DFT results

| formula | symmetry | case | experimental value | functional | remark | result |
|---|---|---|---|---|---|---|
| Al2NbVO8 | #51 | +2.4% biaxial strain parallel to (001) | - | HSE06 | - | theoretical band gap 4.6 eV |
| FeN | #139 | - | - | LDA | - | DOS near EF (about ±0.4 eV) 1.236 states/eV per atom; maximum site-projected spin moment 1.786 μB |
| Mg2Cd3ZnO6 | #10 | under uniaxial strain of -1.5% in the [010] direction, other dimensions fixed | - | r2SCAN | - | theoretical minimum vertical band gap 1.368 eV |
| Fe2P2O7 | C2/m | +0.5% uniaxial strain along [010] | - | PBEsol | doubtful: the gap is so narrow that the bands may be inverted | electron effective mass m* 8.77 m₀ |
| FeCo2Pt | #123 | - | - | r2SCAN | - | theoretical band gap 0.0 eV |
| ZrTaMo2S8 | #25 | ε_biax = +2% in the (010) plane, all other strains zero | - | MS-PBEl | - | DOS near EF (about ±0.4 eV) 0.502 states/eV per atom |
| Fe2PtAgNi4 | #123 | - | - | LDA | - | magnetization M 1.1 μB per atom |
| C4H6O2 | P21/c | at 3 GPa | C4H6O2 (P21/c) at ambient pressure: volume = 8.96 Å³/atom (180 K, diffraction) | rVV10 | - | average volume per atom 7 A^3/atom |